DFT results

| formula | space group | method | mean atomic volume [Å3/atom] | experiment |
|---|---|---|---|---|
| dizirconium silicide | No. 140 | AM05 | 19 | volume 19.29 Å³/atom (diffraction) |
| Ti3CN2 | No. 164 | r2SCAN meta-GGA | 10 | - |